We ran SevenNet-l3i5 (machine-learned potential) on Co$_2$PtNi (space group No. 38) (-4.5% biaxial strain in the (100) plane, other dimensions held) and found that its energy relative to the unstrained cell is 90.94 meV/atom and its mean in-plane stress, positive in tension is -30.45 GPa.
When Cu$_5$Au$_2$Al (space group No. 139) is calculated with MACE-MPA-0 (machine-learned potential), the formation energy is -0.10 eV/atom.
We ran r²SCAN on Al$_4$Ti$_3$C$_6$ (space group No. 166) and found that its density of states within about 0.4 eV of the Fermi level is 0.153 states/eV per atom.
We ran r²SCAN on TaPt$_2$Al$_5$ (space group No. 139) and found that its volume is 15.3 Å³/atom.
When AlB$_4$N$_5$ (space group No. 119) is calculated with PET-MAD-S 1.6+D3(BJ) (machine-learned potential), the lowest optical phonon at the zone centre (negative if imaginary) is 263.6 cm⁻¹.
We ran GGA-PBEsol on CsCl-type ErZn and found that its density is 8.962 g/cm³, its mean distance to the nearest neighbour is 3.036 Å, its lattice constant a is 3.506 Å and its mean distance from the Er site to its 8 nearest neighbours is 3.036 Å. As measured, it has a = 3.531 Å (CsCl type).
We ran GFN1-xTB (tight binding) on boron nitride (space group No. 187) (remark: doubtful) and found that its hole mass (harmonic mean over directions) is 1.855 m_e.
We ran r²SCAN on Sr$_2$MgO$_2$I$_2$ (space group No. 12) and found that its bulk modulus is 33 GPa.
When MnP-type PdSn is calculated with AM05, the theoretical band gap is 0.00 eV. Measurements on it find a band gap of 0 eV (B31, a metal, no gap).
We ran SCAN on AuAlTiSe$_4$ (space group No. 82) and found that its theoretical smallest direct gap is 1.371 eV.
When HgB2C8N8 (space group P-3m1) is calculated with r2SCAN+rVV10, the theoretical smallest direct gap is 5.111 eV.
When Mn3Pt (space group Pm-3n) is calculated with SCAN (remark: not the ground state), the density of states within about 0.2 eV of the Fermi level is 0.792 states/eV per atom, the spin polarisation near the Fermi level is -57.21 % and the largest spin moment on one atom is 3.826 μB. Experiment gives Mn3Pt (phase not stated) an ordered moment of 3 μB (for Mn, 77 K, atomically ordered).
When C$_{10}$H$_4$F$_2$O$_2$S (space group No. 62) (at 6 GPa) is calculated with PET-OMAD-S+D3(BJ) (machine-learned potential), the volume is 8.7 Å³/atom. In the lab, C10H4F2O2S (Pnma) at ambient pressure shows a volume of 11.22 Å³/atom (120 K, diffraction).
We ran PET-OMat-S (machine-learned potential) on BaAuP (space group I-4m2) and found that its lowest optical phonon at the zone centre (negative if imaginary) is 35.15 cm⁻¹.
When HfGeSe (space group P4/nmm) is calculated with PET-MAD-S 1.6 (machine-learned potential), the volume is 18.9 Å³/atom. In the lab, it shows a volume of 18.61 Å³/atom (diffraction).
We ran rVV10 on C$_{20}$H$_{16}$Br$_2$ (space group No. 2) (remark: doubtful) and found that its mean electron effective mass is 1.55 m_e.
When CrO₈SiY₂ (space group No. 82) (in the unit cell of Y₂SiMoO₈) is calculated with HSE, the mean electron effective mass is 2.91 m_e.
When VCrO$_2$ (space group No. 166) is calculated with GGA-PBEsol (remark: not the ground state), the formation energy is -1.60 eV/atom.
We ran EAM (force field) on Ti$_4$MoCu$_3$ (space group No. 123) (-1.6% uniaxial strain along [100]) and found that its energy relative to the unstrained cell is 0.821 meV/atom and its uniaxial stress, positive in tension is -1.086 GPa.
When Sr4Hf3TiO11 (space group Pm) is calculated with r2SCAN+rVV10, the density of states within about 0.4 eV of the Fermi level is 0.152 states/eV per atom.
When PbAt2 (space group P63mc) is calculated with GGA-PBEsol (remark: doubtful: it includes the strain energy of another functional's geometry), the formation energy is -0.67 eV/atom.
When CrRh$_5$ (space group No. 65) is calculated with rVV10 (remark: doubtful: it includes the strain energy of another functional's geometry), the formation energy is -0.04 eV/atom.
We ran GGA-PBEsol on RaMgAsH (space group No. 156) (remark: doubtful) and found that its mean electron effective mass is 0.27 m_e.
We ran r²SCAN on Zr$_8$V$_3$CrIr$_4$ (space group No. 221) and found that its formation energy is -0.52 eV/atom.